{"compound": "magnesium titanium bromide MgTiBr6", "space_group": "#148", "method": "HISS", "θD from elastic constants [K]": 227.6}
{"compound": "intermetallic ZrIr2Co", "space_group": "#123", "system": "-3.6% biaxial strain in the (100) plane, other dimensions held", "method": "GGA-PBEsol", "mean carrier speed at the Fermi energy [10⁵ m/s]": 4.447, "ΔE vs. the undeformed cell [meV/atom]": 79.50, "half-trace of the in-plane stress tensor (compression negative) [GPa]": -26.52}
{"compound": "nickel hexathiohypodiphosphate", "space_group": "#12", "system": "+1% uniaxial strain along [100]", "method": "LDA", "maximum local spin moment [μ_B]": 0.956, "measured": "unstrained NiPS3 (monoclinic layered honeycomb, C2/m): ordered moment = 1.05 μB (for Ni, quoted from earlier experiment)"}
{"compound": "tantalum silver aluminum germanide TaAg2Al2Ge", "space_group": "#139", "system": "on the lattice of TaNi2Al2Ge", "method": "WC", "density of states within about 0.4 eV of the Fermi energy [states/eV per atom]": 0.466}
{"compound": "Sc4H11F", "space_group": "#8", "method": "r2SCAN+D3(BJ)", "density of states within about 0.4 eV of the Fermi energy [states/eV per atom]": 0.039}
{"compound": "RbPH", "space_group": "#1", "method": "AM05", "E_form [eV per atom]": -0.3}
{"compound": "zirconium telluride Zr2Te", "space_group": "#63", "system": "-3% biaxial strain in the (010) plane", "method": "HSE", "calculated band gap Eg [eV]": 0.0}
{"compound": "iron palladium antimonide FePd5Sb", "space_group": "#123", "system": "-0.75% uniaxial strain along [110]", "method": "GGA-PBEsol", "total magnetic moment per atom [μB per atom]": 0.0}
{"compound": "HfPd2O6", "space_group": "P-31m", "method": "r²SCAN", "atomic volume [A^3/atom]": 11}
{"compound": "magnesium cadmium zinc sulfide MgCd2ZnS4", "space_group": "#111", "method": "GAM", "E_form [eV per atom]": -0.7}
{"compound": "KLaZrSnO6", "space_group": "I-4", "system": "+2% biaxial strain in the (110) plane", "method": "r²SCAN", "remark": "doubtful", "ΔE vs. the undeformed cell [meV/atom]": 10.91}
{"compound": "calcium manganese antimonide CaMn2Sb2", "space_group": "#164", "system": "+3% biaxial strain in the (0001) plane", "method": "r²SCAN", "remark": "not the ground state", "calculated band gap Eg [eV]": 0.0}
{"compound": "zirconium cobalt palladium silicide Zr2CoPdSi2", "space_group": "#12", "method": "r²SCAN", "mass per unit volume [g/cm^3]": 7.186, "mean nearest-neighbour (NN) spacing [Å]": 2.485, "a-axis length [Å]": 9.657, "lattice constant b [Å]": 3.695, "cell length c [Å]": 5.234, "conventional unit cell angle β [degrees]": 91.68}
{"compound": "Fr2NiH4", "space_group": "I4/mmm", "method": "GGA-PBEsol", "conduction-band effective mass [m0]": 0.50}
{"compound": "C3H6O", "space_group": "P21/c", "method": "r2SCAN+D4", "atomic volume [A^3/atom]": 8, "measured": "volume = 8.06 Å³/atom (293 K, diffraction)"}
{"compound": "titanium zinc nitride Ti2ZnN", "space_group": "#166", "method": "PET-MAD-S 1.6 (machine-learned potential)", "bulk modulus B [GPa]": 142}